With r2SCAN, we obtain for NaSbZn (P4/nmm, No. 129) a mean atomic volume of 24 Å³/atom. Measurements on it find a volume of 24.61 Å³/atom (diffraction).
With PBE, we obtain for Cs2CrO3S (C2/m) a mean atomic volume of 28 Å³/atom.
With HSE06, we obtain for anti-Ruddlesden-Popper I₂Na₄O a mean atomic volume of 25 Å³/atom. When I2Na4O (I4/mmm) is measured, the volume is 24.67 Å³/atom (diffraction).
With r2SCAN, we obtain for MgMnSn (P4/nmm, No. 129) a mean atomic volume of 21 Å³/atom.
With r2SCAN, we obtain for HfIrPtSn (P6₃/mmc, No. 194) a mean atomic volume of 18 Å³/atom.
With r2SCAN, we obtain for Al₅CuGd₃ (P6̄2m, No. 189) a mean atomic volume of 21 Å³/atom.
With PBE, we obtain for Fe₆Ge₆Ta (P6/mmm, No. 191) a mean atomic volume of 14 Å³/atom.
Calculations on NiPdTe (Pnma, No. 62) with r2SCAN yield a mean atomic volume of 17 Å³/atom.